Calculated properties

Within LDA, Ni6BSn2 [P-62m] is found to have a near-Fermi-level density of states (DOS, window half-width ≈ 0.2 eV) of 0.462 states/eV per atom.
Within r²SCAN, BaLaCu2O6 [P4/mmm] (remark: doubtful) is found to have a near-Fermi-level density of states (DOS, window half-width ≈ 0.2 eV) of 0.255 states/eV per atom.
CrB-type CaSi [Cmcm] (at 8 GPa) was studied in r²SCAN, where its near-Fermi-level density of states (DOS, window half-width ≈ 0.2 eV) equals 0.373 states/eV per atom.
SRO [I4/mcm] was studied in PBE+rVV10L, where its near-Fermi-level density of states (DOS, window half-width ≈ 0.2 eV) equals 0.464 states/eV per atom, its spin polarisation in the vicinity of the Fermi level equals -26.91 % and its highest spin moment of any atom equals 1.228 μ_B. Measurements on SrRuO3 (Pnma) find an ordered moment of 1.4 μB (for Ru, neutron powder diffraction).
Fe5Co2 [Fmmm] ((001) biaxial strain, ε = +0.8%) was studied in r²SCAN, where its near-Fermi-level density of states (DOS, window half-width ≈ 0.2 eV) equals 0.415 states/eV per atom, its spin polarisation in the vicinity of the Fermi level equals -39.82 % and its highest spin moment of any atom equals 2.692 μ_B.
Within LDA, SnCdSSe [P-6m2] (at 4 GPa) is found to have a near-Fermi-level density of states (DOS, window half-width ≈ 0.2 eV) of 0.345 states/eV per atom.
Within revTPSS, CaCu5-type YCu5 ((0001) biaxial strain, ε = -0.5%) (remark: doubtful: the average over energy may be far from the value at the Fermi level itself, and can even change the other way) is found to have a near-Fermi-level density of states (DOS, window half-width ≈ 0.2 eV) of 0.554 states/eV per atom.
Hf2ZrCr2N5 [R3m] ((0001) biaxial strain, ε = +0.5%) was studied in GGA-PBEsol, where its near-Fermi-level density of states (DOS, window half-width ≈ 0.2 eV) equals 0.315 states/eV per atom, its spin polarisation in the vicinity of the Fermi level equals -10.04 %, its highest spin moment of any atom equals 2.386 μ_B, its E(ε) − E(0) equals 0.756 meV/atom and its average in-plane stress (tensile positive) equals 2.518 GPa.
Within r²SCAN, ordered ZrS0.5Se1.5 [P3m1] (with the lattice vectors of Mo2SSe3) is found to have a near-Fermi-level density of states (DOS, window half-width ≈ 0.2 eV) of 0.466 states/eV per atom.
Ru3CoNi4 [P2/m] was studied in GGA-PBE, where its near-Fermi-level density of states (DOS, window half-width ≈ 0.2 eV) equals 1.453 states/eV per atom, its spin polarisation in the vicinity of the Fermi level equals -24.91 % and its highest spin moment of any atom equals 1.731 μ_B.
In4P3Cl3 [P-1] (+2% biaxial strain parallel to (001), zero out-of-plane strain) was studied in PBE+D3(BJ), where its near-Fermi-level density of states (DOS, window half-width ≈ 0.2 eV) equals 0.381 states/eV per atom, its E(ε) − E(0) equals 4.555 meV/atom and its average in-plane stress (tensile positive) equals 1.493 GPa.
Within GGA-PBE, Ge3Sn2C3 [P3m1] ([0001] axis strained uniaxially by +3.6%) is found to have a near-Fermi-level density of states (DOS, window half-width ≈ 0.2 eV) of 0.320 states/eV per atom.
Hf2Au [I4/mmm] (+1.5% biaxial strain parallel to (001), zero out-of-plane strain) was studied in SCAN, where its near-Fermi-level density of states (DOS, window half-width ≈ 0.2 eV) equals 0.367 states/eV per atom and its average v_F equals 4.917 10⁵ m/s.
Within revPBE, BaSrNbTiO6 [P4mm] (+2.4% biaxial strain parallel to (001), zero out-of-plane strain) is found to have a near-Fermi-level density of states (DOS, window half-width ≈ 0.2 eV) of 0.217 states/eV per atom.
Within optB88-vdW, ordered PtSi0.25Ge0.75 [Pm] ((001) biaxial strain, ε = +2%) is found to have a near-Fermi-level density of states (DOS, window half-width ≈ 0.2 eV) of 0.276 states/eV per atom, an E(ε) − E(0) of 7.505 meV/atom and an average in-plane stress (tensile positive) of 3.424 GPa.
SrCdDySbO6 [F-43m] was studied in r²SCAN, where its near-Fermi-level density of states (DOS, window half-width ≈ 0.2 eV) equals 0.555 states/eV per atom, its spin polarisation in the vicinity of the Fermi level equals -91.41 % and its highest spin moment of any atom equals 5.006 μ_B.